DFT results

Task: estimate the r2SCAN meta-GGA result for CaNi2Si2 (space group I4/mmm).
Answer: cell volume per atom 15.1 Å^3/atom

Q: What does r2SCAN meta-GGA give for the (211) surface of Ac2MgNi2 (space group P4/mbm) (no spin)?
A: The surface energy is 0.86 J/m².

Task: estimate the r2SCAN meta-GGA result for IrSnTh (space group P-62m).
Answer: magnetic moment 0.00 μ_B/atom

Task: estimate the r²SCAN+rVV10 result for BeGa2Te4 (space group I-4).
Answer: calculated bandgap energy 1.16 eV

Task: estimate the DD-r²SCANH result for LiSiBO4 (space group R3).
Answer: difference between the lowest direct and fundamental band gaps (E_dir − E_g) in DD-r2SCANH 0.14 eV

Task: estimate the HSE06 hybrid DFT result for Ba2ClCuO2 (space group R-3m).
Answer: calculated bandgap energy 3.89 eV

Task: estimate the r2SCAN meta-GGA result for Al2Si2Tb (space group P-3m1) (remark: 4f moments left out).
Answer: magnetic moment 0.00 μ_B/atom

Q: What does rev-vdW-DF2 give for thorium tungstate (ThW2O8) (space group P-3m1)?
A: The formation energy is -2.69 eV/atom.
Experiment gives ThW2O8 (phase not stated) a formation enthalpy of -710.8 kcal/mol.

Q: What does our DFT code (PBEsol) give for HfO2: monoclinic HfO2 with 3 H added, in charge state +1, structure 62d794?
A: The energy change from the start is -0.92 eV.

Q: What does DFT (PBE) give for Al6ThU (space group P-6m2)?
A: The cell volume per atom is 20.4 Å^3/atom.

Q: What does r2SCAN meta-GGA give for niobium monosulfide (NbS) (space group P4/nmm)?
A: The magnetic moment is 0.00 μ_B/atom.

Task: estimate the HSE06 hybrid DFT result for Li3S4V (space group P-43m).
Answer: calculated bandgap energy 2.98 eV

Task: estimate the r2SCAN meta-GGA result for Au4RbSn5 (space group P-6m2).
Answer: cell volume per atom 26.8 Å^3/atom

Task: estimate the rev-vdW-DF2 result for the (001) surface of lead iodide (PbI2) (space group Pmmn).
Answer: ionization potential 6.57 eV

Q: What does r2SCAN meta-GGA give for the (0001) surface of CuS2Zn (space group R3m)?
A: The surface energy is 0.51 J/m².

Task: estimate the r2SCAN meta-GGA result for HfN2S2Tb2 (space group R3m) (remark: 4f moments left out).
Answer: magnetic moment 0.00 μ_B/atom

Q: What does r2SCAN meta-GGA give for ThIrSi3 (space group I4mm)?
A: The formation energy is -0.85 eV/atom.

Task: estimate the r2SCAN meta-GGA result for potassium zirconate (K2ZrO3) (space group Cmcm).
Answer: calculated bandgap energy 4.21 eV

Task: estimate the DFT (PBE) result for Al2Ca3Ge2 (space group Immm).
Answer: formation energy -0.53 eV/atom

Task: estimate the VASP (PBEsol) result for GaSb–40% AlSb solid solution with 10^18.5 cm⁻³ Zn doping, grown at 520 °C (anion share 0.6).
Answer: base-10 logarithm of the hole concentration per cm³ 18.51, acceptor energy level 0.0184 eV, log10 of the compensating charge density in cm⁻³ 13.01 and dopant supersaturation -0.582 eV

Q: What does VASP (mBJ) give for 0.6 µm of Al3InAs4, doped to 2e15 cm⁻³?
A: The breakdown voltage V_B is 32.7 V and the electron drift velocity under breakdown conditions is 0.510 10⁷ cm/s.

Q: What does r²SCAN+rVV10 give for CaZn2As2 (space group P-3m1)?
A: The cell volume per atom is 20.5 Å^3/atom.
Measurements on CaZn2As2 (P-3m1) find a volume of 21.03 Å³/atom (diffraction).

Task: estimate the r2SCAN meta-GGA result for the (211) surface of Al2MgZr (space group P4/mmm).
Answer: surface energy 1.60 J/m²

Task: estimate the DFT (PBE) result for OsPa (space group Pm-3m).
Answer: formation energy -0.18 eV/atom